[MACE-MPA-0 (machine-learned potential)] niobium oxide (NbO2) [No. 141]: atomic volume = 12.8 Å^3/atom; vs observed: NbO2 (I41/a): volume 11.69 Å³/atom (diffraction)